Computed values

1. CaMoO4 (Cmcm): r²SCAN volume 14.7 Å³ per atom [lab value: CaMoO4 (I41/a): volume = 12.99 Å³/atom (298 K, diffraction)]